Compound  Symmetry  System  Functional  Remark  Result  experiment
TiSe2Cl2  P-1  on the lattice of ZrSe2Cl2  HSE06+D3  -  softest optical mode frequency at q = 0 (negative if unstable) 57.58 cm^-1  -
CsAgF6  R-3m  at a pressure of 1.5 GPa  hybrid DFT (HSE06)  -  calculated minimum direct energy gap 3.610 eV  -
SrRu2O6  P-31m  -0.8% equibiaxial strain in (10-10)  DFT (PBEsol)  without LO-TO splitting  ω_max(Γ) 656 cm^-1  unstrained SrRu2O6 (layered hexagonal, Ru honeycomb, P-31m): highest zone-centre phonon 632.5 cm⁻¹ (powder, 300 K, polarized Raman)
Hf2ZrN  Immm  -  hybrid DFT (HSE06)  without LO-TO splitting  ω_max(Γ) 570 cm^-1  -
ordered TiMo0.5W0.5Ge2Si2  C222  -  optPBE-vdW  -  formation enthalpy -0.19 eV per atom  -
BaScCu2Si2  P-3m1  -  HISS  -  calculated band gap Eg 0.00 eV  -
Mn2IrIn  F-43m  -  hybrid DFT (HSE06)  not the ground state  softest optical mode frequency at q = 0 (negative if unstable) 116.6 cm^-1  -
SO2  Aea2  at a pressure of 2 GPa  HSE06+D3  -  softest optical mode frequency at q = 0 (negative if unstable) 69.05 cm^-1  -
Ta2NbWRu2  Cmmm  at a pressure of 5 GPa  r2SCAN+SOC  -  density of states within about 0.2 eV of the Fermi energy 0.618 states/eV per atom  -
BeCd4Se3Te2  Imm2  -  PET-OMat-S (machine-learned potential)  without LO-TO splitting  ω_max(Γ) 426 cm^-1  -
Li2InGaS4  I-4  -  hybrid DFT (HSE06)  -  effective mass of electrons 0.33 m_0  -
CaPtGe  P6_3/mmc  -  r2SCAN+SOC  -  density of states within about 0.2 eV of the Fermi energy 0.538 states/eV per atom  -
ordered CuIn0.5Al0.5O2  P2/m  -  DFT (PBEsol)  -  transverse wave speed cT in a polycrystalline solid 3.061 km/s; Debye temperature ΘD from the average sound velocity 450.5 K  -
Sr3SSe2  Immm  -  DFT (PBEsol)  -  mh* (harmonic average over directions) 0.435 m_0; Hill shear modulus 30.86 GPa; Hill-averaged Young's modulus 76.18 GPa; Voigt-Reuss-Hill Poisson ratio ν_VRH 0.234; isotropic aggregate VP 4.510 km/s  -
YSc3In2N6  P3m1  -  DFT (PBEsol)  doubtful  average high-frequency dielectric constant 10.71; mean long-wavelength refractive index 3.273  -
ordered Hf0.5Ti0.5Te2  P2/m  at a pressure of 1.5 GPa  rVV10  -  density of states within about 0.2 eV of the Fermi energy 0.401 states/eV per atom  -